Simulation summary

Compound	Space group	Method	Result	experiment
Eu3S4 (trieuropium tetrasulfide)	I-43d, #220	optB86b-vdW	lattice parameter a 8.493 angstrom	a = 8.537 Å (Th3P4 type)
Rb (elemental rubidium)	Im-3m, #229	r2SCAN meta-GGA	lattice parameter a 5.745 angstrom	a = 5.63 Å (bcc)
B2 RuGa	Pm-3m, #221	SCAN	lattice parameter a 2.986 angstrom	a = 3.01 Å (CsCl type)
SbSBr (antimony sulfide bromide)	Pnma, #62	r²SCANh	lattice parameter a 8.515 angstrom; lattice parameter b 3.965 angstrom; unit-cell edge length c 10.045 angstrom	a = 8.2, b = 3.95, c = 9.7 Å (diffraction, on the paper's own axes)
DyVO4 (dysprosium orthovanadate)	I41/amd, #141	r²SCAN0	lattice parameter a 7.083 angstrom; unit-cell edge length c 6.240 angstrom	a = 7.12, c = 6.29 Å (powder XRD)
CsTa3O6(SeO3)2	P-3m1	LAK	lattice parameter a 5.575 angstrom; unit-cell edge length c 10.571 angstrom	a = 5.515, c = 10.571 Å (293 K, diffraction)
V5Ge3	I4/mcm, #140	GGA-PBEsol	lattice parameter a 9.470 angstrom; unit-cell edge length c 4.781 angstrom	a = 9.55, c = 4.83 Å (W5Si3 type)
Cu6Sn5	C2/c	B3LYP	lattice parameter a 11.302 angstrom; lattice parameter b 7.450 angstrom; unit-cell edge length c 10.136 angstrom; beta 98.85 degrees	a = 11.022, b = 7.282, c = 9.827 Å (on the paper's own axes)
B3 aluminium arsenide	-	MS2	lattice parameter a 5.664 angstrom	a = 5.661 Å (zincblende, 298 K)
long-period superstructure ε-Cu3Sn	-	GGA-PBE	lattice parameter a 5.567 angstrom; lattice parameter b 48.707 angstrom; unit-cell edge length c 4.317 angstrom	a = 5.52, b = 47.79, c = 4.333 Å (293 K, diffraction, on the paper's own axes)
cubic perovskite potassium metaniobate	-	revPBE	lattice parameter a 4.050 angstrom	a = 4.02 Å (E2_1 (perovskite type), listed as cubic, diffraction)
layered LiVO2	-	vdW-DF2	lattice parameter a 2.940 angstrom; unit-cell edge length c 14.956 angstrom	a = 2.83, c = 14.87 Å (O3)